Q: What does r2SCAN+D3(BJ) give for TiSnSe₄ in P3̄m1 (remark: without LO-TO splitting)?
A: The maximum zone-center phonon frequency (no LO-TO splitting) is 279 cm-1.

Q: What does WC give for CsAgTe in P6₃/mmc?
A: The formation energy from the elements is -0.64 eV atom⁻¹.

Q: What does CAM-B3LYP give for In₂Al₃P₂Sb₃ in R3m?
A: The theoretical smallest direct gap is 2.913 eV.

Task: estimate the r2SCAN result for Al₃NPAs in P3m1 (-0.5% biaxial strain in the (11-20) plane).
Answer: lowest zone-center optical phonon frequency (negative if imaginary) 85.26 cm-1

Task: estimate the r2SCAN+rVV10 result for CoAl₃ in P6₃/mmc.
Answer: V/N 13.7 A^3/atom

Task: estimate the optB88-vdW result for CO₂ in R3̄c.
Answer: V/N 13.7 A^3/atom
As measured, CO2 (Pa-3) has a volume of 14.82 Å³/atom (150 K, diffraction).

Task: estimate the PBEsol result for InGa₄P₅ in R3m.
Answer: c13 40.05 GPa, c33 165.3 GPa, c44 41.26 GPa, Poisson's ratio (Voigt–Reuss–Hill average) 0.254, empirically estimated Vickers hardness 7.084 GPa and polycrystalline longitudinal sound velocity 5.745 km s⁻¹

Q: What does HSE06 give for TiCuZnSn in Pmmm?
A: The transverse sound velocity vt of the polycrystalline aggregate is 2.901 km s⁻¹ and the elastic Debye temperature θD is 380.0 K.

Q: What does WC give for Li₂BaCaAs₂ in P3̄m1?
A: The electron effective mass m* is 0.38 m0.

Task: estimate the AM05 result for WTa₂Pt in P4/mmm (on the lattice of WMo2Pt).
Answer: electronic DOS in a window of about ±0.2 eV centered on the Fermi energy 1.067 states/eV per atom

Task: estimate the BEEF-vdW result for CuNiGe₃O₈ in Cm (-0.75% biaxial strain in the (100) plane) (remark: doubtful: the cell isn't fully relaxed).
Answer: theoretical band gap 0.30 eV

Task: estimate the PBEsol result for ZnHgWO₄ in Cc.
Answer: average high-frequency dielectric constant 6.231 and isotropically averaged refractive index n(λ → ∞) 2.496

Q: What does PBEsol give for BaAu₄Sb in F4̄3m?
A: The mass per unit volume is 13.28 g/cm3, the mean nearest-neighbour distance is 3.011 angstrom, the unit-cell parameter a is 8.060 angstrom and the average Ba-site bond length (16 nearest neighbors) is 3.379 angstrom.

Task: estimate the PBEsol result for Ca₄H₆BrCl in C2/m (remark: doubtful: it relaxed to a cell whose proportions differ from the given one's by over 8%).
Answer: B0 47 GPa

Task: estimate the PBEsol result for Ta₂WN₃ in R32.
Answer: polycrystalline longitudinal sound velocity 6.568 km s⁻¹, transverse sound velocity vt of the polycrystalline aggregate 3.759 km s⁻¹ and elastic Debye temperature θD 569.2 K

Q: What does HSE06 give for Au3Zn in P4/mmm?
A: The lowest zone-center optical phonon frequency (negative if imaginary) is 55.67 cm-1.